Calculated properties

Task: estimate the HISS result for the (101) face of tetragonal Cd$_{2}$GeSe$_{4}$ (space group I-42m) (15.7 Å thin film).
Answer: theoretical band-gap energy 2.79 eV

Task: estimate the DFT-r2SCAN result for the (11-20) surface of TiNb3C2As2 (space group P3m1) (6.5 Å film).
Answer: mean NN distance 2.234 Å, distance between the top and bottom atomic planes of the slab 5.667 Å and shortest interatomic distance 2.090 Å

Task: estimate the r2SCAN+rVV10+SOC result for a sheet of UO2F2 (space group R-3m) (1 layer).
Answer: cleavage energy E$_{cl}$ 0.20 J/m^2

Q: What does HSEsol give for a neutral Cu-on-W antisite in triclinic CaCuW$_{2}$O$_{8}$ (space group P-1) (supercell of 36 atoms)?
A: The theoretical E$_{LUMO}$ − E$_{HOMO}$ is 1.805 eV, the net spin magnetic moment per cell is 4 μB and the largest single-site spin moment (m$_{max}$) is 0.876 μB.

Q: What does r2SCAN+D3(BJ) give for Bi substituting for Te (site 2 of 4) in WMoSe2Te2 (space group P3m1) (1 in 12) (remark: doubtful)?
A: The net spin magnetic moment per cell is 0.243 μB and the largest single-site spin moment (m$_{max}$) is 0.036 μB.

Task: estimate the BEEF-vdW result for a Ga dopant on a Si site (site 1 of 4) in monoclinic HfW$_{2}$TiSi$_{4}$ (space group Pm) (1 out of 16).
Answer: average DOS within approximately ±0.4 eV of the Fermi level 0.508 states/eV per atom

Task: estimate the SOGGA11 result for HfSnZnN (space group Cmcm).
Answer: E$_{f}$ -0.29 eV atom⁻¹

Q: What does DFT-r2SCAN give for a Bi dopant on a Te site in orthorhombic Ag$_{2}$CdSiSe$_{2}$Te$_{2}$ (space group Fmm2) (1 out of 8)?
A: The energy of substitution is 1.35 eV.

Task: estimate the TM result for a neutral Te-on-Zr antisite in a sheet of ZrTeS$_{4}$ (supercell of 36 atoms).
Answer: E$_{vac}$ − E$_{VBM}$ 6.10 eV

Q: What does rVV10 give for a neutral Nb interstitial in NbTe5 (space group Cmcm) (36-atom cell)?
A: The average DOS within approximately ±0.4 eV of the Fermi level is 0.476 states/eV per atom.

Q: What does DFT-r2SCAN give for a Sn-for-In substitution (site 2 of 2) in Rh4NiZnIn2 (space group No. 123) (25% Sn)?
A: The lattice parameter along the a axis is 4.375 Å, the c-axis lattice parameter is 6.148 Å, the average nearest-neighbor distance at the 8-coordinate dopant site is 2.638 Å and the volumetric strain based on volume per atom is -0.045 %.

Task: estimate the DFT-HSE06 result for the (100) face of tetragonal LaNiGe$_{3}$ (space group I4mm) (4.4 Å thin film) (remark: doubtful: it includes the strain energy of another functional's geometry).
Answer: surface energy per unit area 0.94 J/m^2

Q: What does DFT-HSE06 give for the (0001) face of trigonal Cu$_{3}$In$_{2}$ (space group P-3m1) (21.5 Å thin film)?
A: The theoretical band-gap energy is 0.00 eV.

Task: estimate the DFT-r2SCAN result for tetragonal TiHfCN (space group P4/mmm).
Answer: average DOS within approximately ±0.2 eV of the Fermi level 0.275 states/eV per atom and mean Fermi velocity ⟨v$_{F}$⟩ 7.153 10⁵ m/s

Task: estimate the rVV10 result for an ultrathin sheet of monoclinic HfSnPtSe$_{6}$ (space group Cm) (2-layer stack) (remark: doubtful).
Answer: electron affinity 4.99 eV

Task: estimate the DFT-PBEsol result for a Ga dopant on an Al site (5-fold site) in tetragonal LaAl$_{3}$Si (space group I4mm) (1 out of 15).
Answer: energy of substitution -0.44 eV

Task: estimate the DFT-HSE06 result for a neutral Cu vacancy (site 1 of 3) in PtCu6 (space group R-3m) (28-atom cell).
Answer: average DOS within approximately ±0.4 eV of the Fermi level 0.233 states/eV per atom

Task: estimate the DFT-PBEsol result for a N dopant on an O site in orthorhombic SrScPO (space group Pmc2$_{1}$) (1 out of 8).
Answer: theoretical largest E$_{g}$ near the Fermi energy 1.253 eV and theoretical E$_{LUMO}$ − E$_{HOMO}$ 0.000 eV

Q: What does DFT-r2SCAN give for a Ba dopant on a Ca site in rhombohedral Ca$_{2}$Rh$_{3}$Pt (space group R-3m) (1 out of 8)?
A: The lattice parameter along the a axis is 5.335 Å, the c-axis lattice parameter is 13.26 Å, the average nearest-neighbor distance at the 16-coordinate dopant site is 3.226 Å and the volumetric strain based on volume per atom is 1.942 %.

Q: What does r2SCAN+D4 give for a Se dopant on a Cu site in chalcopyrite copper indium disulfide (1 out of 8)?
A: The theoretical largest E$_{g}$ near the Fermi energy is 0.663 eV and the theoretical E$_{LUMO}$ − E$_{HOMO}$ is 0.000 eV.
In the lab, undoped CuInS2 (tetragonal, I-42d) shows a band gap of 1.5 eV (direct).

Q: What does r2SCAN+SOC give for the (001) face of orthorhombic IrPTe (space group Pbca) (12.2 Å thin film) (remark: doubtful: it includes the strain energy of another functional's geometry)?
A: The surface energy per unit area is 0.72 J/m^2.

Q: What does DFT-PBEsol give for Sn substituting for Sb in SrCu2AsSb (space group P4/nmm) (1 in 8)?
A: The energy of substitution is 0.47 eV.

Task: estimate the DFT-HSE06 result for a sheet of GeS (space group P3m1) (1 layer).
Answer: theoretical band-gap energy 3.26 eV
When GeS (Pnma) is measured, the band gap is 1.6 eV (nanostructure, 60 layers, absorption edge).

Task: estimate the DFT-PBEsol result for monoclinic Hg$_{6}$SeTe$_{5}$ (space group Pm).
Answer: lattice parameter along the a axis 7.889 Å, cell length b 4.565 Å and c-axis lattice parameter 11.16 Å

Task: estimate the PBEsol+DMFT result for the (110) surface of Mn2AlSi (space group P4/mmm) (4.1 Å film).
Answer: largest paramagnetic-state d-shell local moment at long times 2.823 μB and highest instantaneous on-site magnetic moment of the d electrons 3.157 μB

Q: What does DFT (LDA) give for a Sb dopant on a Hf site in orthorhombic NaLaHf$_{2}$O$_{6}$ (space group Imm2) (1 out of 8) (remark: doubtful)?
A: The net spin magnetic moment per cell is 0.113 μB and the largest single-site spin moment (m$_{max}$) is 0.029 μB.

Q: What does DFT-HSE06 give for a slab model of the (11-20) surface of NaAcTe$_{2}$ (~9 Å slab cut parallel to {110} of the cubic parent structure, with La occupying the outermost Ac sites)?
A: The theoretical band-gap energy is 2.33 eV.

Q: What does DFT-r2SCAN give for a neutral K monovacancy in rhombohedral KIrS$_{2}$ (space group R-3m) (pure-element reservoirs, 28-atom supercell)?
A: The formation enthalpy is 2.01 eV.

Task: estimate the PET-MAD-S 1.6 (machine-learned potential) result for tetragonal Cs$_{2}$AgBiI$_{4}$Br$_{2}$ (space group I4/mmm).
Answer: E$_{f}$ -1.25 eV atom⁻¹

Q: What does HISS give for the (001) surface of aragonite CaCO3 (space group Pnma) (7.9 Å film)?
A: The theoretical band-gap energy is 6.33 eV.

Task: estimate the DFT-PBEsol result for Cr3Rh4 (space group C2/m).
Answer: average DOS within approximately ±0.4 eV of the Fermi level 1.203 states/eV per atom, G$_{VRH}$ 127.1 GPa, E$_{VRH}$ 330.6 GPa and isotropic Poisson ratio (VRH) 0.301

Q: What does DFT-PBEsol give for tetragonal UCuAs$_{2}$ (space group P4/nmm)?
A: The volume is 17.8 Å^3/atom.